Computed values

compound; space group; case; theory; result
KLuS2; R-3m; -; HSE06; calculated minimum vertical gap between the valence and conduction bands 4.22 eV
Ba3Zn6Si4TeO20; C2/m, No. 12; -; r2SCAN; "hydrogenic donor binding energy 71.86 meV; effective donor Bohr radius a_D 9.0 Å; static dielectric constant for point-charge screening 11.7"
Si: silicon with 1 Ge and 1 Sb added, and 3 Si removed, in charge state −1, structure 6719ea; -; -; PBEsol; energy referenced to the starting point -0.64 eV
Li4Re4O7SeF16; P1, No. 1; -; HSE06; calculated energy band gap 2.2 eV
Ruddlesden-Popper Sr2CoO4; -; -; r2SCAN; heat of formation -2.3 eV atom⁻¹
CaSn(BO3)2; R-3, No. 148; -; a hybrid's calculation of manganese's light (HSE06 ΔSCF on r2SCAN+U's structure, scaled to measurement); emission energy E_em of Mn²⁺ 2.36 eV
CsSbO3; P-31c, No. 163; -; HSE06; calculated energy band gap 4.1 eV
LiPd2CuH2; Cmmm, No. 65; -; r2SCAN+rVV10; heat of formation -0.2 eV atom⁻¹
CoCuGa3; P3m1, No. 156; -; PBE; heat of formation -0.2 eV atom⁻¹
Sr2Ir2Al; C2/c, No. 15; -; PBE; heat of formation -0.5 eV atom⁻¹
ZnSe with Li impurities at 10^17 cm⁻³, grown at 1000 °C under conditions corresponding to 1 on a scale from anion-poor (0) to anion-rich (1); -; -; r2SCAN; "log10 of the hole concentration in cm⁻³ 18.11; common logarithm of the solubility per cubic centimeter 20.61; dopant supersaturation -1.30 eV"
antiperovskite Ce3InN; -; (110) slab; PBE; surface formation energy 1.2 J/m^2
rosiaite-type CaSb2O6; -; -; r2SCAN; heat of formation -2.1 eV atom⁻¹
Y3Si5 on Si, 1/3 Al in plane 1, doped to 1 × 10²⁰ cm⁻³; -; -; PBE; "energy barrier for electrons 0.337 eV; work of separation 2.71 J/m^2; Fermi-level depth (in the slab's own bands) 0.00 eV; log₁₀(p-type contact resistivity ρ_c) -8.32 Ω cm²"
TiTe3; P21/m, No. 11; -; r2SCAN+rVV10; heat of formation -0.6 eV atom⁻¹
KCd2IO6; R3, No. 146; -; r2SCAN; volume 14 Å^3/atom